Calculated properties

Calculations on InTeF7 in P-1 with r2SCAN+rVV10 yield a heat of formation of -2.44 eV atom⁻¹.
Calculations on Ta₄ReSb₄ in I4/m with r²SCAN yield a heat of formation of -0.13 eV atom⁻¹.
Calculations on Li₂CoGe₃ in P6₃/mmc with r²SCAN yield a heat of formation of -0.17 eV atom⁻¹.
Calculations on ScReC₂ in Pnma with r²SCAN yield a heat of formation of -0.34 eV atom⁻¹.
With r²SCAN, we obtain for Co₄Ge₂P₇S₃ in P1 a heat of formation of -0.38 eV atom⁻¹.
With r²SCAN, we obtain for GaP in P6422 a heat of formation of -0.27 eV atom⁻¹. Experiment gives GaP (F-43m) a formation enthalpy of -103 kJ/mol, or -0.535 eV per atom (from red phosphorus, at 298 K, by solution calorimetry in liquid tin).
Calculations on MnRhP in F4̄3m with r²SCAN yield a heat of formation of -0.47 eV atom⁻¹.
With r²SCAN, we obtain for Tl₃MnFeSe₄ in P1 a heat of formation of -0.56 eV atom⁻¹.